Simulation summary

zinc metavanadate (ZnV$_{2}$O$_{6}$) (C2), Te$_\text{V}$, 1 in 8; HSE; calculated width of the largest electronic gap close to E$_{F}$: 2.267 eV; calculated HOMO-LUMO gap: 1.007 eV; total spin moment per cell: 1 Bohr magnetons; maximum site-projected spin moment: 0.192 Bohr magnetons [observed: undoped ZnV2O6 (C2/m): band gap = 2.09 eV (powder, diffuse reflectance)]
mercury telluride (HgTe) (P3$_{2}$21); HSE; calculated width of the largest electronic gap close to E$_{F}$: 1.449 eV; calculated HOMO-LUMO gap: 1.449 eV [observed: HgTe (F-43m): band gap = 0 eV (a semimetal, at an unstated temperature)]
S1 Se3 Te1 Zn5 (Cm), neutral F$_\text{i}$, 30-atom cell; HSE; calculated width of the largest electronic gap close to E$_{F}$: 1.577 eV; calculated HOMO-LUMO gap: 0.000 eV
K1 Li2 Rb1 Se2 (P4mm); HSE12; calculated width of the largest electronic gap close to E$_{F}$: 3.651 eV; calculated HOMO-LUMO gap: 3.651 eV
K2TeBr4I2 (I4/m); HLE16; calculated width of the largest electronic gap close to E$_{F}$: 2.123 eV; calculated HOMO-LUMO gap: 2.123 eV
O4 Ti1 V1 (Pmc2$_{1}$); ωB97X (remark: doubtful); calculated width of the largest electronic gap close to E$_{F}$: 7.585 eV
Al1 As2 Ga3 P2 (Fmm2), neutral Va$_\text{As}$, 32-atom cell; DD-r2SCANH (remark: doubtful: the run may have ended in a false, metastable or unconverged electronic or spin state); calculated width of the largest electronic gap close to E$_{F}$: 0.709 eV; calculated HOMO-LUMO gap: 0.000 eV; total spin moment per cell: 0.250 Bohr magnetons; maximum site-projected spin moment: 0.043 Bohr magnetons
1T-tin diselenide (P-3m1), Hf$_\text{Sn}$, 5.56% Hf; HSE06+D3; calculated width of the largest electronic gap close to E$_{F}$: 1.466 eV; calculated HOMO-LUMO gap: 1.466 eV [observed: undoped SnSe2 (P-3m1): band gap = 1.0 eV]
ordered Mg$_{0.75}$Cd$_{0.25}$S (P-43m); TASK; calculated width of the largest electronic gap close to E$_{F}$: 4.531 eV; calculated HOMO-LUMO gap: 4.531 eV
Ca2 O3 V1 (Immm), neutral Va$_\text{Ca}$, 36-atom cell; HSE; calculated width of the largest electronic gap close to E$_{F}$: 2.513 eV; calculated HOMO-LUMO gap: 2.513 eV; total spin moment per cell: 2 Bohr magnetons; maximum site-projected spin moment: 2.431 Bohr magnetons
Ba1 O4 Sc2 (Cmcm), N$_\text{O}$ (next to 3 Sc), 1 in 24; ωB97X; calculated width of the largest electronic gap close to E$_{F}$: 7.799 eV; calculated HOMO-LUMO gap: 7.799 eV; total spin moment per cell: 1 Bohr magnetons; maximum site-projected spin moment: 0.577 Bohr magnetons
BiSAt (P21/m), neutral S-on-At antisite, 24-atom cell; HSE06+D3(BJ); calculated width of the largest electronic gap close to E$_{F}$: 1.864 eV; calculated HOMO-LUMO gap: 0.000 eV
α-tin monosulfide (Pnma), Se$_\text{Sn}$, 1 in 16; MS0; calculated width of the largest electronic gap close to E$_{F}$: 1.128 eV; calculated HOMO-LUMO gap: 1.128 eV [observed: undoped SnS (Pnma): band gap = 1.06 eV (single crystal, XPS and inverse photoemission)]
copper selenate (CuSeO$_{4}$) (C2/c), Te$_\text{Se}$, 1 in 6; HSE; calculated width of the largest electronic gap close to E$_{F}$: 3.845 eV; calculated HOMO-LUMO gap: 3.845 eV; total spin moment per cell: 6 Bohr magnetons; maximum site-projected spin moment: 0.771 Bohr magnetons
chalcopyrite MgSiP2 (I-42d), In substituting for Mg, 1 in 10; HSE; calculated width of the largest electronic gap close to E$_{F}$: 1.971 eV; calculated HOMO-LUMO gap: 0.000 eV [observed: undoped MgSiP2 (I-42d): band gap = 2.2 eV]
Cd3 S2 Te3 Zn2 (Imm2), neutral Va$_\text{Cd}$ (site 1 of 3), 30-atom cell; r²SCAN; calculated width of the largest electronic gap close to E$_{F}$: 0.715 eV; calculated HOMO-LUMO gap: 0.715 eV
Ag1 Cl6 Fr2 In1 (Fm-3m), Zn$_\text{In}$, 1 in 4; HSE; calculated width of the largest electronic gap close to E$_{F}$: 2.419 eV; calculated HOMO-LUMO gap: 0.000 eV
H2CdO2 (Cm), Ga substituting for Cd, 1 in 6; GGA-PBEsol; calculated width of the largest electronic gap close to E$_{F}$: 1.580 eV; calculated HOMO-LUMO gap: 0.000 eV [observed: H2CdO2 (P-3m1): band gap = 4.45 eV (nanostructure, 40 nm, optical absorption)]
O8 Si1 Zr3 (I-42m), N$_\text{O}$ (4-fold site), 1 in 32; PBE0 (remark: doubtful); calculated width of the largest electronic gap close to E$_{F}$: 2.933 eV
In2Ge2O7 (Fd-3m), Mn substituting for Ge, 1 in 8; BEEF-vdW; calculated width of the largest electronic gap close to E$_{F}$: 1.472 eV; calculated HOMO-LUMO gap: 1.472 eV [observed: undoped In2Ge2O7 (C2/m): band gap = 4.43 eV]
wurtzite silicon carbide; DD-r2SCANH; calculated width of the largest electronic gap close to E$_{F}$: 3.534 eV; calculated HOMO-LUMO gap: 3.534 eV [observed: band gap = 3.2 eV (2H)]
Cs5HBr4 (Fmmm), Se substituting for Br (site 2 of 2), 1 in 12; HSE (remark: doubtful: the cells may differ in a second way, such as a distortion that only some of them made, so their differences needn't come from the stated change); calculated width of the largest electronic gap close to E$_{F}$: 2.758 eV
Cd1 Mg4 O6 Zn1 (C2/m); GW (G0W0 from r2SCAN); calculated width of the largest electronic gap close to E$_{F}$: 4.591 eV; calculated HOMO-LUMO gap: 4.591 eV
Sr4IrO6 (R-3c), Cl substituting for O, 4.17% Cl; GGA-PBEsol; calculated width of the largest electronic gap close to E$_{F}$: 1.745 eV; calculated HOMO-LUMO gap: 0.000 eV
Br2 Cl4 Fr2 Po1 (I4/mmm), neutral Va$_\text{Br}$, 36-atom cell; r²SCAN; calculated width of the largest electronic gap close to E$_{F}$: 1.489 eV; calculated HOMO-LUMO gap: 1.037 eV
ordered Ga$_{0.75}$Al$_{0.25}$P (P3m1), In$_\text{Al}$ (site 1 of 2), 1 in 6; r2SCAN+rVV10; calculated width of the largest electronic gap close to E$_{F}$: 1.690 eV; calculated HOMO-LUMO gap: 1.690 eV
Mo1 S1 Se3 W1 (P-6m2); HSE06+D3(BJ); calculated width of the largest electronic gap close to E$_{F}$: 1.092 eV; calculated HOMO-LUMO gap: 1.092 eV
Ge4 Si3 (I-4m2); HSE; calculated width of the largest electronic gap close to E$_{F}$: 0.871 eV; calculated HOMO-LUMO gap: 0.871 eV
germanium diiodide (GeI$_{2}$) (R-3m), neutral Va$_\text{Ge}$ (site 1 of 2), 36-atom cell; HSE; calculated width of the largest electronic gap close to E$_{F}$: 2.485 eV; calculated HOMO-LUMO gap: 0.000 eV [observed: undoped GeI2 (P-3m1): band gap = 2.59 eV (optical measurement)]
As2 Cu3 Fr3 (R-3m), C$_\text{As}$, 1 in 8; GGA-PBEsol (remark: doubtful); calculated width of the largest electronic gap close to E$_{F}$: 0.561 eV
Hf4 S4 Se6 Ti1 (P3m1); HSE06+D3(BJ); calculated width of the largest electronic gap close to E$_{F}$: 0.593 eV; calculated HOMO-LUMO gap: 0.593 eV
CaCrF5 (C2/c); DD-RSH-CAM; calculated width of the largest electronic gap close to E$_{F}$: 10.72 eV; calculated HOMO-LUMO gap: 10.72 eV; maximum site-projected spin moment: 2.620 Bohr magnetons